Compound & Symmetry & Case & Method & Remark & Result & experiment \\
\hline
Li2Se3Si & Cc, #9 & - & hybrid DFT (HSE06) & doubtful & hole mass (harmonic mean over directions) 0.669 m_e & - \\
GaMgN3Si & Cc, #9 & - & hybrid DFT (HSE06) & - & computed band gap 4.96 eV & - \\
tetragonal zircon BiO4V & - & under biaxial strain of -1.6% in the (100) plane & MACE-MPA-0 (machine-learned potential) & - & volume 14.5 Å³ per atom & unstrained BiO4V (I41/amd): volume 14.63 Å³/atom (diffraction) \\
Hg5S2Se2Te & C2/m, #12 & with the lattice vectors of Pb5S2Se2Te & AM05 & doubtful: a control may not isolate what it is meant to, or may not be quite as described & density of states within about 0.2 eV of the Fermi level 0.128 states/eV per atom & - \\